Computed values

ZrS (P4/nmm) / SevenNet-l3i5 (machine-learned potential) / mean atomic volume: 18.1 Å3/atom; vs measured: volume 19.88 Å³/atom (diffraction)